DFT results

Within r2SCAN+rVV10, Cr2AlInSe6 (Cm) (spins ferromagnetic) is found to have a volume of 23.2 Å³ per atom.
WTe2F (R-3m, no. 166) was studied in PET-OMat-S (machine-learned potential), where its volume equals 23.0 Å³ per atom.
La4ZnAg5 (Amm2) was studied in optPBE-vdW, where its volume equals 26.4 Å³ per atom.
Within PET-OMat-S (machine-learned potential), BaSc2FeO6 (barium scandium iron oxide) (R-3, no. 148) is found to have a volume of 14.3 Å³ per atom.
Mg2TeO5 (C2/c) was studied in r²SCAN, where its volume equals 11.0 Å³ per atom.
IrPtNiGa (P4/nmm) was studied in GGA-PBEsol, where its volume equals 13.3 Å³ per atom.
Within SOGGA, ErLa2O4Cl (P4/mmm, no. 123) (remark: not the ground state) is found to have a volume of 17.4 Å³ per atom.
TiCu3 (Pm-3m) was studied in optB88-vdW, where its volume equals 13.3 Å³ per atom.
Within MACE-MPA-0 (machine-learned potential), Sr3RuO6 (C2/m) is found to have a volume of 15.2 Å³ per atom.
intermetallic Fe3Pt (P2/m, no. 10) was studied in PET-OMat-S (machine-learned potential), where its volume equals 13.0 Å³ per atom. Measurements on Fe3Pt (Pm-3m) find a volume of 14.49 Å³/atom (diffraction).
BeSe2 (beryllium selenide) (Pnnm, no. 58) (2 GPa) was studied in HSE, where its volume equals 17.1 Å³ per atom.
Within EAM (force field), intermetallic TiTa2Mo5 (I4/mmm, no. 139) (uniaxial [110] strain of +1.6%) is found to have a volume of 16.4 Å³ per atom.
Within HSE, AgNaIn2Te4 (I-42m) is found to have a volume of 36.1 Å³ per atom.
Within GGA-PBEsol, intermetallic MnFeCoNi5 (Amm2, no. 38) is found to have a volume of 10.7 Å³ per atom.
Within optB88-vdW, LuInCr2O8 (P-3m1) is found to have a volume of 16.9 Å³ per atom.
zinc cyanamide (R-3m, no. 166) (uniaxial [1-100] strain of -2%) was studied in rev-vdW-DF2, where its volume equals 10.6 Å³ per atom. In the lab, unstrained ZnCN2 (I-42d) shows a volume of 13.16 Å³/atom (293 K, diffraction).